Simulation summary

- Sc2AsPSe6Te2 (space group P1): DFT (PBEsol) (remark: doubtful) low-frequency dielectric constant 27.2
- SrMoO$_{4}$ (strontium molybdate(VI)) (space group Cmcm, #63): DFT (r2SCAN) Debye temperature (elastic) 286.1 K [expt.: SrMoO4 (I41/a): Debye temperature = 373 K (calorimetric, relaxation calorimetry)]
- SnW2Se6 (space group C2/m): rVV10 density 7.422 g/cm3, average nearest-neighbor distance 2.638 Å, cell length a 13.21 Å, b-axis length 3.483 Å, unit-cell edge length c 10.56 Å, β (conventional cell) 117.8 deg
- TiAl$_{2}$ (space group Pmmn, #59): hybrid DFT (HSE06) volume per atom 16.5 Å³ per atom [expt.: TiAl2 (Cmmm): volume = 16.09 Å³/atom (diffraction)]
- MgAl2O4 (space group R3m): hybrid DFT (HSE06) (remark: doubtful: it includes the strain energy of another functional's geometry) formation energy per atom -3.10 eV/atom [expt.: MgAl2O4 (spinel, Fd-3m): formation enthalpy = -553 kcal/mol, or -3.43 eV/atom (298 K)]
- CSi$_{7}$ (space group Pmm2, #25): PET-OMAD-S (machine-learned potential) K$_{0}$ 104 GPa
- Ti$_{3}$NbN$_{4}$ (space group Pm$\bar{3}$m, #221): DFT (r2SCAN) (remark: without LO-TO splitting) highest-frequency Γ mode without LO–TO splitting 563 cm^-1
- MnSe (manganese monoselenide) (space group Cmc2$_{1}$, #36): r2SCANh volume per atom 25.5 Å³ per atom [expt.: MnSe (P63mc): volume = 24.70 Å³/atom (diffraction)]
- Ca$_{2}$InGaN$_{2}$ (space group P4mm, #99), at p = 9 GPa: DFT (PBEsol) (remark: without LO-TO splitting) highest-frequency Γ mode without LO–TO splitting 731 cm^-1
- Ga$_{2}$AlN$_{3}$ (space group I$\bar{4}$m2, #119): PBEsol on HSE06 bands+SOC electron mobility averaged over all directions at room temperature 1344 cm²/(V s), basal-plane electron mobility at room temperature 1342 cm²/(V s), electron mobility along the c axis at room temperature 1347 cm²/(V s), μ$_{n}$ (∥ strain plane, avg., 300 K) 1345 cm²/(V s), μ$_{n}$ (300 K, normal to strain plane) 1342 cm²/(V s), μ$_{p}$ at room temperature (isotropic average) 78.72 cm²/(V s)
- Sr$_{3}$CaCl$_{8}$ (space group Pm$\bar{3}$m, #221): DFT (PBEsol) formation energy per atom -2.52 eV/atom
- D03 Fe$_{3}$Ga, at p = 6 GPa: r2SCAN+SOC density of states within about 0.2 eV of the Fermi energy 0.902 states/eV per atom, largest single-site spin moment (m$_{max}$) 2.616 μB, maximum absolute m$_{orb}$ over all atomic sites 0.072 μB [expt.: Fe3Ga (Fm-3m) at ambient pressure: ordered moment = 1.7 μB (for Fe)]